Simulation summary

1. GdPtBi (F-43m): PBE max. atomic spin moment m$_s$ 6.800 μ_B; vs experiment: ordered moment = 7.6 μB (half-Heusler (MgAgAs type), for Gd, 0 K, neutron powder diffraction)
2. GeSi$_2$N$_4$(010) (P2$_1$/m, no. 11), film thickness 7.4 Å: revPBE (remark: doubtful: it includes the strain energy of another functional's geometry) γ$_{surf}$ 2.2 J/m2
3. ordered Ba$_{1.5}$Sr$_{0.5}$HgBi$_2$ (Cm, no. 8): PBE (remark: doubtful: it includes the strain energy of another functional's geometry) E$_f$ -0.7 eV/atom
4. HfSSe (P3m1, no. 156), freestanding sheet, thickness 1 layer: vdW-DF-cx calculated VBM–CBM gap 0.7 eV
5. M'-TaYO$_4$, Lu replacing Y, 1 of 4 replaced: PBE0@PBE calculated largest eigenvalue gap in the neighborhood of the Fermi level 6.763 eV, calculated electronic gap between occupied and empty levels 6.763 eV; vs experiment: TaYO4 (P2/c): optical gap = 5.1 eV (at an unstated temperature, from absorption and luminescence, on a powder)
6. HfVO4 (P21), (001) surface, 5.0 Å film: vdW-DF-cx net spin moment 0.2 μB/atom
7. yttrium scandium aluminum nitride YSc$_2$AlN$_4$ (P2/m, no. 10): PBE V/N 12 Å³ per atom
8. 1T-Nb$_2$CS$_2$ (P$\bar{3}$m1, no. 164), freestanding sheet, N = 3 layers: PBE+D3(BJ) mean nearest-neighbor separation 2.326 Å, thickness d from the bottommost to the topmost atom 22.63 Å, mean layer spacing 8.484 Å